Task: estimate the hybrid DFT (HSE06) result for BeNa2SnS4 [I-4].
Answer: theoretical smallest direct gap 3.446 eV

Task: estimate the hybrid DFT (HSE06) result for AgZnVO4 [I-4] (-0.8% biaxial strain in the (100) plane).
Answer: theoretical smallest direct gap 4.080 eV, energy relative to the unstrained cell 0.470 meV/atom and mean in-plane stress, positive in tension -0.602 GPa

Q: What does optB86b-vdW give for B2Ga3P5 [R3m]?
A: The theoretical smallest direct gap is 0.738 eV.

Task: estimate the hybrid DFT (HSE06) result for MgO2Zn [P63mc] (at 9 GPa).
Answer: theoretical smallest direct gap 3.613 eV
Measurements on MgO2Zn (alloy, P63mc) find a band gap of 4.5 eV (film).

Q: What does GLLB-SC give for B2O6PtSr [R-3] (at 2 GPa)?
A: The theoretical smallest direct gap is 3.905 eV.

Q: What does PBEsol+D3(BJ) give for argutite (GeO2) (ε_[001] = +1.6%, uniaxial)?
A: The theoretical smallest direct gap is 1.408 eV.
Experiment gives unstrained GeO2 (rutile, P42/mnm) a band gap of 4.68 eV.

Task: estimate the GLLB-SC result for AsNO [P32].
Answer: theoretical smallest direct gap 4.414 eV

Q: What does DD-r2SCANH give for Cd3Mg2S5 [R3m] (at 1 GPa)?
A: The theoretical smallest direct gap is 3.466 eV.

Task: estimate the mTASK result for O4SnZr [Cmmm].
Answer: theoretical smallest direct gap 3.833 eV

Q: What does hybrid DFT (HSE06) give for HgSe4Zn3 [Amm2]?
A: The theoretical smallest direct gap is 1.402 eV.

Q: What does hybrid DFT (HSE06) give for Ca2HfOS3 [Immm]?
A: The theoretical smallest direct gap is 2.428 eV.

Task: estimate the PBE0 result for BiF6Tl [R-3] (+1.2% (10-10) biaxial strain).
Answer: theoretical smallest direct gap 5.046 eV

Q: What does WC give for Al2GaN3 [Imm2]?
A: The theoretical smallest direct gap is 3.335 eV.
As measured, Al2GaN3 (alloy, P63mc) has a band gap of 4.87 eV (film, optical transmittance and reflectance).

Task: estimate the DFT-PBEsol result for Al2O6SnZn [R3].
Answer: theoretical smallest direct gap 2.656 eV

Q: What does DFT-PBEsol give for phenacite-type Ge3N4 (at 15 GPa)?
A: The theoretical smallest direct gap is 2.812 eV.

Task: estimate the hybrid DFT (HSE06) result for hexagonal InGaO3 [P63/mmc] (-1.5% uniaxial strain along [11-20]).
Answer: theoretical smallest direct gap 3.559 eV
In the lab, unstrained InGaO3 (β-Ga2O3 type, C2/m) shows a band gap of 3.3 eV (approximate).

Q: What does hybrid DFT (HSE06) give for MgO4Te [I-4] (in the MgSeO4 lattice)?
A: The theoretical smallest direct gap is 5.211 eV.

Task: estimate the hybrid DFT (HSE06) result for HIIn [Immm].
Answer: theoretical smallest direct gap 2.132 eV

Q: What does HISS+SOC give for In4GaAl3Sb8 [I-4m2]?
A: The theoretical smallest direct gap is 0.791 eV.

Q: What does r2SCAN+D4 give for Al3Ga2PSb4 [R3m] ([0001], [11-20] shear strain component = +3%)?
A: The theoretical smallest direct gap is 0.417 eV.

Task: estimate the DFT (r2SCAN) result for MgGeP2 [I-42d] (+2% biaxial strain in the (100) plane).
Answer: theoretical smallest direct gap 1.856 eV
Experimentally, unstrained MgGeP2 (sphalerite, F-43m) has a band gap of 2.0 eV.

Task: estimate the DD-RSH-CAM result for CuPS3 [P42/mnm] (at 2 GPa).
Answer: theoretical smallest direct gap 2.829 eV
In experiments on CuPS3 (P42/mnm) at ambient pressure, the band gap is 2.2 eV (298 K, UV-vis diffuse reflectance).

Task: estimate the hybrid DFT (HSE06) result for GaLiO4Zn2 [I-42m] (in the LiZn2AlO4 lattice).
Answer: theoretical smallest direct gap 3.664 eV

Task: estimate the hybrid DFT (HSE06) result for H4Li2Mg [I4/mmm].
Answer: theoretical smallest direct gap 5.203 eV

Q: What does rVV10 give for CaGe3S4 [Pm]?
A: The theoretical smallest direct gap is 0.801 eV.

Task: estimate the hybrid DFT (HSE06) result for Ca3N2OZn [P4/mmm].
Answer: theoretical smallest direct gap 2.146 eV

Task: estimate the B1WC result for HgInBr [F-43m] (on the lattice of HgInI).
Answer: theoretical smallest direct gap 3.097 eV

Q: What does HISS give for B2GaInSb4 [Amm2]?
A: The theoretical smallest direct gap is 0.271 eV, the shear modulus (Hill average) is 49.61 GPa, the Young's modulus (Hill average) is 121.9 GPa, the Poisson's ratio (Hill average) is 0.229, the Vickers hardness (empirical estimate) is 7.491 GPa and the longitudinal speed of sound in a polycrystal is 4.845 km/s.

Q: What does GW (G₀W₀@HSE06) give for Ag2Bi2S3Se [C2] (in the Ag2Tl2S3Se lattice)?
A: The theoretical smallest direct gap is 1.232 eV.

Q: What does WC give for CaO3Ti [Imma]?
A: The theoretical smallest direct gap is 2.362 eV.
When CaO3Ti (orthorhombic perovskite, Pnma) is measured, the smallest direct gap is 3.5 eV (Gamma-Gamma, approximate).

Task: estimate the hybrid DFT (HSE06) result for perovskite LaLuO3.
Answer: theoretical smallest direct gap 6.361 eV
Experiment gives LaLuO3 (Pnma) an optical gap of 5.6 eV (perovskite).

Q: What does hybrid DFT (HSE06) give for GeLi2PbSe4 [I-42m]?
A: The theoretical smallest direct gap is 2.456 eV.